Computed values

With DFT-LDA, we obtain for Ag₂SnSe₂Te [Cmc2₁] (remark: doubtful: it includes the strain energy of another functional's geometry) a heat of formation of -0.05 eV atom⁻¹.
With r2SCAN meta-GGA, we obtain for NiCuAg5Zn [Pmmm] an average distance from Ag to its 12 nearest neighbors of 2.791 Å.
With DFT (PBEsol), we obtain for Li₉BiSb₂ (001) [Immm] (slab thickness = 6.9 Å) a surface formation energy of 0.64 J/m2.
With N12, we obtain for a (001) film of MoRu₆ (~12 Å thick ({210} of the parent cubic lattice), outermost Ru replaced by Fe) a magnetic moment of 0.29 Bohr magnetons per atom.
Calculations on a (111) film of Hf₃Si (thickness ≈ 7 Å, Ti substituted for the outermost Hf) with PBEsol+DMFT yield a long-time d-shell moment in the paramagnet (maximum over sites) of 0.415 μ_B, a maximum short-time (τ = 0) d-shell moment of 1.706 μ_B and a quasi-particle mass in units of the bare band mass of 1.300.
Calculations on a (100) film of SrAu₅Zn (around 11 Å in thickness) with MS-B86bl (remark: doubtful) yield a DOS within ~0.2 eV of EF of 0.317 states/eV per atom.
With AM05, we obtain for KCuHfS₃ [Cmcm] a calculated largest energy gap near the Fermi level of 0.713 eV and a calculated E_gap (HOMO-LUMO) of 0.713 eV. Experimentally, KCuHfS3 (Cmcm) has an optical gap of 1.7 eV (roughly, at an unstated temperature, by diffuse reflectance, on a powder).
Calculations on H₂MnOCl₂ (100) [Pnma] (slab thickness = 4.4 Å) with PBEsol+SOC yield a magnetic moment of 0.83 Bohr magnetons per atom.
Calculations on the (11-20) surface of PdNi6 [R-3m] (5.0 Å film) with DFT-LDA yield a magnetic moment of 0.65 Bohr magnetons per atom.
Calculations on La₃InGa [Fmmm] with r2SCAN meta-GGA yield a DOS within ~0.4 eV of EF of 0.809 states/eV per atom.
Calculations on Mo on the Ga site (site 2 of 2) in CaGa₄O₇ [C2/c] (site fraction 1/16) with HSE06 hybrid DFT (remark: doubtful: two programs disagree under PBEsol) yield a largest on-site spin moment of 0.628 μ_B.
Calculations on Heusler HfNi₂Al (110) (slab thickness = 4.3 Å) with HSE12s+SOC yield a calculated band gap of 0.00 eV. As measured, bulk HfNi2Al (Fm-3m) has a band gap of 0 eV (a metal, no gap).